compound & symmetry & case & measured & method & remark & volume [Å³ per atom] \\
\hline
MgZn3O4 & Amm2 & - & - & rigid-ion Morse (force field) & - & 12.3 \\
C$_{3}$Mo$_{4}$N$_{3}$Ta$_{2}$ & P3m1 & - & - & DFT-PBEsol & - & 10.1 \\
La-Ag-Al compound LaAg$_{2}$Al$_{2}$ & I4/mmm & [110] axis strained uniaxially by +2% & - & DFT-PBEsol & - & 21.0 \\
CsK2Cu3As2 & R-3m & - & - & r2SCAN+rVV10 & - & 25.2 \\
Ga$_{2}$Na$_{2}$Se$_{3}$Te & C2 & - & - & HISS & - & 27.9 \\
AsClSe & P2$_{1}$/m & - & - & rVV10 & - & 25.2 \\
MnFeSi8 & Cmmm & - & - & DFT-PBEsol & - & 14.1 \\
FeAl & Imma & - & FeAl (Pm-3m): volume = 12.32 Å³/atom (diffraction) & hybrid DFT (HSE06) & doubtful: it relaxed to a cell whose proportions differ from the given one's by over 8% & 13.3 \\